Computed values

HfGe2Si3N8 (R-3m) by DFT (PBEsol) -> theoretical widest band gap in the vicinity of the Fermi level 0.851 eV, theoretical electronic gap between occupied and empty levels 0.851 eV
GdVO4 (I41/amd), Si substituting for O, 12.5% Si by DFT (PBEsol) -> theoretical widest band gap in the vicinity of the Fermi level 1.803 eV, theoretical electronic gap between occupied and empty levels 0.000 eV
AgAlSiTe4 (I-4), neutral Li interstitial, 35-atom cell by HSE06 hybrid DFT (remark: doubtful: the k-mesh, or the interpolation on it, may be too coarse) -> theoretical widest band gap in the vicinity of the Fermi level 1.708 eV
FeZnPO5 (P-1, #2) by HSE06 hybrid DFT -> theoretical widest band gap in the vicinity of the Fermi level 3.379 eV, theoretical electronic gap between occupied and empty levels 3.379 eV, maximum local spin moment 4.101 μ_B
delta-GaSe (P63mc, #186), Al on the Ga site (site 2 of 4), 1 in 24 by DD-RSH-CAM -> theoretical widest band gap in the vicinity of the Fermi level 2.123 eV, theoretical electronic gap between occupied and empty levels 2.123 eV [lab value: GaSe (P63mc): band gap 2.3 eV (film, 3 layers, 77 K, scanning tunnelling spectroscopy)]
BiRhS (P213, #198), Ni on the Rh site, 25% Ni by HSE06 hybrid DFT -> theoretical widest band gap in the vicinity of the Fermi level 0.310 eV, theoretical electronic gap between occupied and empty levels 0.000 eV
ordered Ga0.2Al0.8P0.4As0.6 (Imm2, #44), neutral P-site vacancy (next to 4 Al), 30-atom cell by HSE06 hybrid DFT (remark: doubtful: the moment doesn't fit the electron count, so bands are partly filled on this k-mesh) -> theoretical widest band gap in the vicinity of the Fermi level 0.972 eV, theoretical electronic gap between occupied and empty levels 0.000 eV, M_tot per cell 0.516 μ_B, maximum local spin moment 0.025 μ_B
Al2MgO4 (I41/amd, #141), Cr on the Mg site, 1 in 4 by DD-r2SCANH (remark: doubtful: the run may have ended in a false, metastable or unconverged electronic or spin state) -> theoretical widest band gap in the vicinity of the Fermi level 2.160 eV, theoretical electronic gap between occupied and empty levels 0.000 eV